DFT results

| compound | symmetry | system | method | result | experimental value |
|---|---|---|---|---|---|
| NiClI | R3m | at 1 GPa | LDA | volume 21.2 Å³ per atom | - |
| TeSe5 | C2 | C2 order with 33% unlike pairs | HSEsol | calculated band gap 0.69 eV | - |
| CoCl2 | - | 2D slab, +1.5% uniaxial strain along a shortest lattice vector | HSE03 | electron affinity 4.08 eV | - |
| SiGe | R-3m | - | PBE0@PBE | calculated smallest direct gap 2.111 eV | - |
| TiZr3Ba4O12 | P4/mmm | - | MACE-MPA-0 (machine-learned potential) | energy of formation -3.33 eV per atom | - |
| YDy | P-6m2 | +2.4% uniaxial strain along [0001] | LDA | mean transverse strain -0.516 % | - |
| WTiGe | P-62m | - | PBEsol | density of states within about 0.2 eV of the Fermi level 0.894 states/eV per atom | - |
| 1T-HfSe2 | - | - | HSE06@PBE | calculated band gap 1.03 eV | band gap 1.1 eV |